monoclinic Ge₃C₂ (Cm, #8), (001)-plane biaxial strain: +1.5% / DFT-PBE / calculated band gap: 0.00 eV
trigonal Zn₈S₃Se₃Te₂ (P3m1, #156) / HSE06@PBE / calculated band gap: 1.28 eV
trigonal GaAlN₂ (P3m1, #156) / optB88-vdW / calculated band gap: 2.66 eV
hexagonal HfCo₆Ge₄Si₂ (P-6m2, #187), (11-20)-plane biaxial strain: -2% / DFT-r2SCAN / calculated band gap: 0.00 eV
Pb2AlNbO6 (P4/mmm), +3.6% biaxial strain in the (110) plane, other dimensions held / PBE0@PBE / calculated band gap: 3.35 eV
monoclinic InGa₃P₄ (Cm, #8), (100)-plane biaxial strain: +1.2% / HSE06@PBE / calculated band gap: 1.84 eV
4H-silicon carbide (P6₃mc, #186), (0001)-plane biaxial strain: -1.5% / GW (G0W0@PBEsol) / calculated band gap: 3.01 eV [measured: unstrained SiC (4H, P63mc): band gap 3.26 eV (indirect)]
InGaSb2 (P3m1), -1% biaxial strain in the (10-10) plane / DFT-HSE06 (remark: doubtful: the step to a band edge, which was taken from another method's bands, may not hold here) / calculated band gap: 0.00 eV [measured: unstrained Ga0.5In0.5Sb (alloy, F-43m): band gap 0.43 eV]
orthorhombic CsRbPt₃S₄ (Fmm2, #42) / HSE06@PBE / calculated band gap: 2.55 eV
W₂SSe₃, freestanding sheet / r2SCAN+rVV10 / calculated band gap: 1.75 eV
Li2PbZrSe4 (Pmm2), on the lattice of Li2PbTiSe4 / DFT-PBE / calculated band gap: 0.00 eV
trigonal SiGe (P3m1, #156), (0001)-plane biaxial strain: +1.5% / mBJ / calculated band gap: 1.06 eV [measured: Si0.5Ge0.5 (alloy, amorphous): optical gap 1.43 eV (film, hydrogenated a-Si,Ge:H, about 50 at.% Ge, magnetron sputtered, Tauc plot)]
rhombohedral In₂AlGaO₆ (R3, #146) / GLLB-SC / calculated band gap: 4.29 eV
Al6N5As (Cm) / PBEsol+D3 / calculated band gap: 0.00 eV
rhombohedral Ga₂TeS (R-3m, #166), (10-10)-plane biaxial strain: -0.5% / DFT-PBEsol / calculated band gap: 0.00 eV
trigonal MgCd₂ZnTe₄ (P3m1, #156) / DFT-PBE / calculated band gap: 1.06 eV
hexagonal Ba₃PBi (P6₃/mmc, #194) / PBE+D3(BJ) (remark: doubtful: so small a gap may close between the k-points) / calculated band gap: 0.03 eV
orthorhombic NaCuH₂S₂ (Pccm, #49), biaxially strained by +1% in the (010) plane, cell otherwise fixed / HSE03 / calculated band gap: 2.79 eV
tetragonal BaPbZr₂O₆ (P4/mmm, #123), uniaxially strained by +1.6% along [001], zero transverse strain / HSE06@PBE / calculated band gap: 4.59 eV
tetragonal ZnBi₂O₆ (P4₂/mnm, #136) / DFT-r2SCAN (remark: doubtful) / calculated band gap: 0.00 eV [measured: band gap 1.53 eV (trirutile)]
monoclinic SnGe₂SiO₈ (C2/m, #12), (001)-plane biaxial strain: -1.5% / r2SCAN+D3(BJ) / calculated band gap: 3.26 eV
cubic IrAl₂ (Fm-3m, #225) / DFT (LDA) / calculated band gap: 0.00 eV
orthorhombic Pt₄Ni₂CuAgAl₈ (Imm2, #44), (001)-plane biaxial strain: +1% / DFT-PBE / calculated band gap: 0.00 eV
MnFePd2 (P4/mmm), on the lattice of MnFeNi2 / DFT-PBEsol / calculated band gap: 0.00 eV
tetragonal La₂S₂Te (I4/mmm, #139) / GW (G0W0@PBE) / calculated band gap: 1.91 eV
tetragonal HfVNi₂ (P4/mmm, #123) / PBEsol+SOC / calculated band gap: 0.00 eV
tetragonal RbScF₄ (P4/mbm, #127), in the unit cell of RbAlF₄ / PBE0 / calculated band gap: 9.71 eV
rhombohedral CdZn₃O₄ (R3m, #160), biaxially strained by +1.5% in the (0001) plane, cell otherwise fixed / DFT-PBEsol (remark: doubtful: the gap is so narrow that the bands may be crossed or inverted) / calculated band gap: 0.07 eV [measured: CdZn3O4 (alloy, P63mc): band gap 2.46 eV (film, near-band-edge luminescence)]
tetragonal BaSnHf₂O₆ (P4/mmm, #123) / PBE+U / calculated band gap: 3.15 eV
SnSi7 (P-43m), -0.5% biaxial strain in the (001) plane / PBE0 / calculated band gap: 1.51 eV
orthorhombic cesium lead bromide (Pnma, #62) / HSE06@PBE / calculated band gap: 2.70 eV
monoclinic SnGe₃Si₁₂ (Cm, #8), (100)-plane biaxial strain: +0.8% / DFT-r2SCAN / calculated band gap: 0.41 eV